Calculated properties

| Compound | Symmetry | expt. | Method | Result |
|---|---|---|---|---|
| In$_{2}$(TeO$_{3}$)$_{3}$ | Pnma, No. 62 | - | r²SCAN, of the electrons alone, at long wavelengths | optical refractive index 2.111; optical anisotropy Δn 0.124 |
| Y-Cu-Al compound Y$_{2}$CuAl$_{3}$ | P3m1, No. 156 | - | PBEsol | electron-phonon resistivity at 300 K along the direction of highest conductivity 32.43 micro-ohm cm; ratio of the largest to the smallest principal resistivity 3.48; resistivity due to phonon scattering at 77 K, calculated with Ziman's formula 6.84 micro-ohm cm; relative temperature coefficient of the electron-phonon resistivity, d(ln ρ)/dT, at 300 K 0.37 % per K; electron momentum relaxation time at 300 K (Drude model) 14.3 fs; plasma frequency (PBEsol) 2.84 eV |
| cesium niobium molybdenum oxide (CsNbMoO$_{6}$) | Ima2, No. 46 | - | r2SCAN | volume 16.0 Å3/atom |
| orthorhombic Cu$_{2}$CdGeS$_{4}$ | - | density = 4.6 g/cm³ (orthorhombic, from X-ray cell) | r²SCAN+rVV10 | mass per unit volume 4.68 g/cm3; decomposition energy (negative if stable) -4 meV atom⁻¹; energy of cohesion 3.76 eV/atom |
| Mn-Pt-Zn compound Mn$_{2}$PtZn | I4/mmm, No. 139 | - | r2SCAN | highest magnetic moment on any atom 3.97 Bohr magnetons; μ$_{0M}$ 0.00 T; absolute value of the spin polarization at E$_{F}$ 0.0 %; lowest energy among non-FM spin configurations, referenced to FM -72.4 meV per magnetic atom |
| calcium tin telluride (CaSnTe$_{2}$) | P4/mmm, No. 123 | - | HSE06 | calculated minimum vertical gap between the valence and conduction bands 0.72 eV |
| BaTeO$_{3}$ | P2$_{1}$/m, No. 11 | band gap = 3.7 eV (powder, diffuse reflectance) | HSE06 | calculated band gap E$_{g}$ 3.85 eV |
| thallium copper hafnium telluride (Tl$_{2}$Cu$_{2}$HfTe$_{4}$) | C2/m, No. 12 | - | r²SCAN+rVV10 | mass per unit volume 8.29 g/cm3; decomposition energy (negative if stable) 11 meV atom⁻¹; energy of cohesion 3.77 eV/atom |
| copper gold niobium selenide (Cu$_{2}$AuNbSe$_{4}$) | P-42m, No. 111 | - | r2SCAN | calculated band gap E$_{g}$ 1.25 eV |
| half-Heusler MgAuSn | - | volume = 21.95 Å³/atom (diffraction) | r2SCAN | volume 22.2 Å3/atom |
| HgF2 | Fm-3m | - | optB86b-vdW | net magnetic moment μ 0.00 μB per atom |
| Rb2W4O13 | Cmm2 | - | r2SCAN | volume 14.6 Å3/atom |
| Li2CuGe | F-43m | - | PBEsol with the coupling to phonons | γ 3.20 mJ/(mol K²) |
| CuNbO3 | C2/m | smallest direct gap = 2.09 eV (powder, diffuse reflectance) | HSE06 | calculated minimum vertical gap between the valence and conduction bands 2.26 eV |
| titanium tantalum boride (TiTaB$_{4}$) | P6/mmm, No. 191 | - | r2SCAN | mass per unit volume 8.56 g/cm3; decomposition energy (negative if stable) 11 meV atom⁻¹; energy of cohesion 7.16 eV/atom; density of states at the Fermi level 0.22 per eV per atom |
| SbAsP$_{2}$ | Cm, No. 8 | - | r²SCAN+rVV10 with independent particles and HSE06's gap, where absorption reaches 1 per μm | photon energy at α = 1 × 10⁴ cm⁻¹ 0.60 eV |